Simulation summary

Calculations on Al2Ca2Cd3Ga2Zn in C2 (+0.75% shear strain between [001] and [010]) with SevenNet-0 (machine-learned potential) (remark: without LO-TO splitting) yield a maximum zone-center phonon frequency (no LO-TO splitting) of 242 cm⁻¹.
Calculations on Ir2TiZn in P4/mmm with PET-OMAD-S (machine-learned potential) yield an elastic stiffness constant C44 of 126.9 GPa, a Poisson's ratio (Hill) of 0.360, a longitudinal wave velocity of the polycrystalline aggregate of 4.666 km/s, a speed of sound (shear waves, polycrystal) of 2.184 km/s and a θD^el of 304.4 K.
With SevenNet-0 (machine-learned potential), we obtain for Cr3Si in Fm-3m (+0.8% uniaxial strain along [001]) a strain energy Es of 0.232 meV/atom and an axial stress under uniaxial loading (tensile positive) of 0.816 GPa.
With r²SCAN, we obtain for AsBiLa6O12 in R-3 a crystallographic density Dx of 6.266 g cm⁻³, a mean nearest-neighbor separation of 2.308 Å, a unit-cell parameter a of 10.33 Å, a length of lattice vector c of 11.26 Å, an avg. distance from Bi to its 6 NNs of 2.392 Å and an avg. distance from As to its 6 NNs of 2.199 Å.
With r²SCAN, we obtain for HfTe in P4/nmm a N(E) within ~0.4 eV of EF of 0.592 states/eV per atom.
With r²SCAN, we obtain for KNa2P in Pmmn a cell volume per atom of 28.0 Å³ per atom.
With r2SCAN+rVV10, we obtain for Cl2IMg3N in Pm a calculated band gap of 2.81 eV.
Calculations on Cd4SnGeO8 in C2/m (+1.5% biaxial strain in the (010) plane) with optB86b-vdW yield a calculated band gap of 0.31 eV.
With PET-OMat-S (machine-learned potential), we obtain for Ni2CuSn in I4/mmm a cell volume per atom of 13.3 Å³ per atom. In the lab, Ni2CuSn (Fm-3m) shows a volume of 13.05 Å³/atom (diffraction).
With rVV10, we obtain for ordered Hf0.5Ti0.5Se2 in C2/m an enthalpy of formation of -1.16 eV/atom.
Calculations on Al2InGa2As5 in Cm with PBEsol+D3(BJ) yield a CBM effective mass of 0.06 m_e.
With evGW0@r2SCAN, we obtain for Be2SnSiAs4 in I-4 (+1.6% biaxial strain in the (110) plane, other dimensions held) a calculated band gap of 1.34 eV.
Calculations on BaNb2O6 in C2/m (-2.4% uniaxial strain along [001], other dimensions held) with HLE17 yield a calculated minimum direct energy gap of 3.826 eV. In experiments on unstrained BaNb2O6 (C2221), the band gap is 3.84 eV (powder, diffuse reflectance).
With r²SCAN, we obtain for GaIn3S3Te in Pm (+0.5% biaxial strain in the (001) plane) a strain energy Es of 0.184 meV/atom and an average in-plane stress (tensile positive) of 0.227 GPa.
Calculations on HfMoRhZr in P4mm with DFT-LDA (remark: doubtful: it includes the strain energy of another functional's geometry) yield an enthalpy of formation of -0.47 eV/atom.
With r²SCAN, we obtain for CsH6InLiRb in P3m1 (-1.6% biaxial strain in the (0001) plane) (remark: without LO-TO splitting) a maximum zone-center phonon frequency (no LO-TO splitting) of 1385 cm⁻¹.
With HSE, we obtain for Mg5O2Te3 in I-4m2 a calculated minimum direct energy gap of 2.257 eV, a directional harmonic mean hole mass ⟨1/mh*⟩⁻¹ of 0.518 m_e, a G_Hill of 14.60 GPa, a VRH-averaged elastic modulus E of 40.48 GPa, an elastic stiffness constant C11 of 96.40 GPa and an elastic stiffness constant C12 of 46.55 GPa.
Calculations on MgPt2SrTi in I-4m2 with MACE-MPA-0 (machine-learned potential) yield a lowest ω_opt(Γ) (< 0 if imaginary) of 85.24 cm⁻¹.
Calculations on HfO8PbZr2 in I-42m (at 2.5 GPa) with DFT-LDA yield a calculated band gap of 2.22 eV.
Calculations on Al4Cu5Hf in P4/mmm with SevenNet-0 (machine-learned potential) (remark: doubtful: it relaxed to a cell whose proportions differ from the given one's by over 8%; without LO-TO splitting) yield a maximum zone-center phonon frequency (no LO-TO splitting) of 379 cm⁻¹.
With GGA-PBEsol, we obtain for AsCa2PRb2 in P4mm a bulk modulus of 24 GPa.
With GGA-PBEsol, we obtain for Ag3Al2InSe6 in I-4 a CBM effective mass of 0.09 m_e.
Calculations on AsCa2Cu2P in P-6m2 (+0.8% uniaxial strain along [1-100]) with HSE yield a cell volume per atom of 19.4 Å³ per atom.
Calculations on Si2CGe in P-4m2 (at 5 GPa) with HSE yield a N(E) within ~0.2 eV of EF of 0.099 states/eV per atom.
Calculations on W5AlN6 in P3m1 with GGA-PBEsol yield a lowest ω_opt(Γ) (< 0 if imaginary) of 38.14 cm⁻¹.
With HSE, we obtain for strontium zincate in P3121 a cell volume per atom of 15.3 Å³ per atom. As measured, SrZnO2 (Pnma) has a volume of 13.90 Å³/atom (diffraction).
With HSE, we obtain for Zr2RuZn in P4/mmm (remark: without LO-TO splitting) a maximum zone-center phonon frequency (no LO-TO splitting) of 238 cm⁻¹.
With r²SCAN, we obtain for Ba2SbAsO7 in Imma (remark: doubtful: the cell and its end members may not have kept one structure) an enthalpy of mixing ΔH_mix from the Imma end members Ba2Sb2O7 and Ba2As2O7 of -30.19 meV/atom.
With r2SCAN+D3(BJ), we obtain for BrCa4ClH6 in C2/m (+0.75% biaxial strain in the (010) plane) a cell volume per atom of 14.3 Å³ per atom.
With HSE, we obtain for ordered Mg0.75Hg0.25S in P-43m (-0.75% uniaxial strain along [001]) a calculated band gap of 2.86 eV.
With PET-OMAD-S (machine-learned potential), we obtain for AgBaGaZn2 in Imm2 (remark: without LO-TO splitting) a maximum zone-center phonon frequency (no LO-TO splitting) of 175 cm⁻¹.
With GGA-PBEsol, we obtain for CrVO4-type indium orthovanadate (+2.25% shear strain between [010] and [001]) a lowest ω_opt(Γ) (< 0 if imaginary) of 101.5 cm⁻¹.